Calculations on Ba2MgF6 (I4/mmm) with WC yield a calculated smallest direct gap of 6.899 eV.
With rVV10, we obtain for Nb2Sn2Te5SSe2 (Cm, no. 8) an energy of formation of -0.35 eV/atom.
In the lab, ZnV2O6 (C2/m) shows a band gap of 2.09 eV (powder, diffuse reflectance). Calculations on ZnV2O6 (C2, no. 5) with DD-r2SCANH (remark: doubtful: this method may have relaxed the cell to another structure than the given one) yield a calculated widest gap near the Fermi level of 4.948 eV and a calculated gap between filled and empty levels of 4.948 eV.
With AM05, we obtain for a neutral In vacancy in Sc10In3Sb3 (P-62m) (32-atom cell) a density of states within about 0.4 eV of the Fermi level of 0.956 states/eV per atom.
With HSE06, we obtain for Al substituting for Cd in Mg2CdZnTe4 (Amm2) (1 in 4) a calculated widest gap near the Fermi level of 2.176 eV and a calculated gap between filled and empty levels of 0.000 eV.
Calculations on W substituting for Ta in K3HfTa2O9 (P-3m1) (1 in 6) with HSE06 yield a density of states within about 0.4 eV of the Fermi level of 0.319 states/eV per atom.
Calculations on an ultrathin sheet of ordered MoS0.5Te1.5 (Pmn21, no. 31) (2 layers thick) with HSE06 (remark: doubtful) yield an electron affinity of 3.56 eV.
Calculations on a slab model of the (110) surface of Sc5NiAg4 (roughly 9 angstroms thick, using the ordered phase's crystallographic axes, outermost silver atoms replaced by cadmium) with BEEF-vdW yield a calculated band gap of 0.00 eV.